DFT results

## WO3 (P4/nmm)
DFT-PBE results
G_Hill: 91.84 GPa
Young's modulus (Voigt–Reuss–Hill average): 229.5 GPa
stiffness matrix element C11: 339.6 GPa
stiffness matrix element C12: 189.1 GPa
stiffness matrix element C13: 82.85 GPa

## Ba2ZrPbO6 (P4/mmm)
SevenNet-0 (machine-learned potential) results
G_Hill: 71.62 GPa
Young's modulus (Voigt–Reuss–Hill average): 179.1 GPa
stiffness matrix element C11: 232.8 GPa
stiffness matrix element C12: 61.92 GPa
stiffness matrix element C13: 63.73 GPa
stiffness matrix element C33: 233.2 GPa

## hexagonal CsSr2AsCl2 (#187)
MACE-MPA-0 (machine-learned potential) results
G_Hill: 9.94 GPa
Young's modulus (Voigt–Reuss–Hill average): 25.32 GPa
stiffness matrix element C11: 39.70 GPa
stiffness matrix element C12: 18.86 GPa
stiffness matrix element C13: 6.41 GPa
stiffness matrix element C33: 30.13 GPa

## ceria (CeO2) (Fm-3m)
PET-OMat-S (machine-learned potential) results
G_Hill: 70.93 GPa
Young's modulus (Voigt–Reuss–Hill average): 187.3 GPa
stiffness matrix element C11: 334.8 GPa
stiffness matrix element C12: 93.36 GPa
stiffness matrix element C44: 48.95 GPa
expt.: shear modulus = 82.7 GPa (cubic fluorite, ceramic, ultrasonic shear sound speed and XRD density), Young's modulus = 249 GPa (fluorite, polycrystal, 298 K), C11 = 403 GPa (fluorite, single crystal, 298 K), C12 = 105 GPa (Brillouin scattering), C44 = 60 GPa (fluorite, single crystal, 298 K)

## Ga3AlPSb3 (P3m1)
SevenNet-l3i5 (machine-learned potential) results
G_Hill: 20.49 GPa
Young's modulus (Voigt–Reuss–Hill average): 53.25 GPa
stiffness matrix element C11: 69.57 GPa
stiffness matrix element C12: 29.63 GPa
stiffness matrix element C13: 28.74 GPa
stiffness matrix element C33: 86.03 GPa

## AlN (Fm-3m)
DFT (LDA) results
G_Hill: 242.8 GPa
Young's modulus (Voigt–Reuss–Hill average): 559.1 GPa
stiffness matrix element C11: 466.8 GPa
stiffness matrix element C12: 167.8 GPa
stiffness matrix element C44: 336.0 GPa
expt.: AlN (P63mc): shear modulus = 137 GPa (ceramic, 298 K); AlN (hexagonal, P63mc): Young's modulus = 350 GPa (ceramic)

## cubic Fe (#225)
EAM (force field) results
G_Hill: 12.36 GPa
Young's modulus (Voigt–Reuss–Hill average): 34.34 GPa
stiffness matrix element C11: 68.82 GPa
stiffness matrix element C12: 43.06 GPa
stiffness matrix element C44: 12.02 GPa
Poisson's ratio (Hill): 0.389
expt.: Fe (Im-3m): shear modulus = 81.4 GPa (polycrystal, 293 K, soft), Young's modulus = 197 GPa (refined iron); Fe (bcc, Im-3m): Poisson's ratio = 0.3

## H2TaNbO6 (C2/c)
MACE-MPA-0 (machine-learned potential) results
G_Hill: 19.33 GPa
Young's modulus (Voigt–Reuss–Hill average): 52.29 GPa
Poisson's ratio (Hill): 0.353
polycrystalline longitudinal elastic wave velocity vl: 4.263 km s⁻¹
transverse elastic wave velocity in the polycrystal: 2.033 km s⁻¹
ΘD (elastic): 288.0 K